compound, symmetry, experimental value, functional, result
Li2MgGeO4, "C222_1, No. 20", -, r²SCAN, ΔH_f -2.35 eV/atom
YBO2Se, "Cmc2_1, No. 36", -, r²SCAN, ΔH_f -2.71 eV/atom
Na5LiBi2, "P4/nmm, No. 129", -, r2SCAN+rVV10, elastic shear modulus 14 GPa; elastic modulus 35 GPa
SrGaGe2, "P-3m1, No. 164", -, r²SCAN, ρ_calc 5.23 g/cm^3; atomisation energy per atom 3.56 eV/atom; N(E_F) 0.13 per eV per atom
La3Re2N7, Cmmm, -, r²SCAN, volume per atom 14.0 A^3/atom
Li2OsPtB2, "Fdd2, No. 43", -, GGA-PBE, net spin moment 0.00 μB/atom
Lu2Pd4ZnIn, "P4/mmm, No. 123", -, GGA-PBE, net spin moment 0.00 μB/atom
stannite Cu2ZnSiS4, I-42m, -, r²SCAN, ΔH_f -0.68 eV/atom
S3O4Cl4, "P1, No. 1", -, rev-vdW-DF2, volume per atom 23.6 A^3/atom
Rb3CuC4, "R-3m, No. 166", -, DD-r2SCANH with spin-orbit coupling, calculated band gap E_g 5.52 eV
rhombohedral As2Te3, -, As2Te3 (C2/m): band gap 1.0 eV (298 K), HSE, calculated min. direct gap 0.56 eV
PbLu2F8, "P2_1/m, No. 11", -, HSE, net spin moment 0.00 μB/atom
U2Co3Al, "P6_3/mmc, No. 194", -, r²SCAN, net spin moment 0.00 μB/atom
UTa3C2N2, P-6m2, -, r²SCAN, max. atomic moment 1.77 μB; saturation magnetic polarisation J_s 0.00 T; modulus of the electron spin polarization P(E_F) 0.0 %; energy advantage of parallel spin alignment over the best alternative arrangement -43.3 meV per magnetic atom
EuIrAs, "I4_1md, No. 109", -, r²SCAN, ΔH_f -0.93 eV/atom
Be3MnTe4, "I-42m, No. 121", -, r2SCAN+rVV10, calculated band gap E_g 1.88 eV
TlSc(SO4)2, "P-3m1, No. 164", -, r²SCAN, ΔH_f -2.00 eV/atom
CsPd3Se3S, "P3m1, No. 156", -, r²SCAN, ΔH_f -0.58 eV/atom
Lu2TeO6, "P321, No. 150", -, r2SCAN+rVV10, volume per atom 12.9 A^3/atom
KAgZn2F6, "P4/mmm, No. 123", -, HSE, calculated band gap E_g 4.81 eV
BaMn3S4, "P2, No. 3", -, r²SCAN, ΔH_f -1.41 eV/atom
Na2LiAs, "P6_3/mmc, No. 194", -, r2SCANh, ΔH_f -0.66 eV/atom
SrZrF6, P42/m, -, r²SCAN, volume per atom 13.8 A^3/atom
CaLuNiGe3, "Cmmm, No. 65", -, r²SCAN, ΔH_f -0.66 eV/atom
NiPt2Zn, I4/mmm, -, GGA-PBE, calculated band gap E_g 0.00 eV
Cs3Au3As2, Cmce, -, r²SCAN, ρ_calc 6.68 g/cm^3; E_hull (compound itself excluded from the hull) -54 meV per atom; atomisation energy per atom 2.86 eV/atom
Fe2OBr4, "C2/m, No. 12", -, r2SCAN+rVV10, net spin moment 0.00 μB/atom
NaDyS2, "R-3m, No. 166", -, rev-vdW-DF2, ρ_calc 4.64 g/cm^3; E_hull (compound itself excluded from the hull) -118 meV per atom
beta-MnO2, -, volume 9.25 Å³/atom (diffraction), GGA-PBE, volume per atom 9.4 A^3/atom
RbAuF2, "R-3m, No. 166", -, HSE, calculated band gap E_g 4.54 eV
TlTaN2, "R-3m, No. 166", -, HSE, calculated band gap E_g 0.47 eV
Mg(IO3)(IO4), Pmn21, -, HSE, calculated band gap E_g 3.65 eV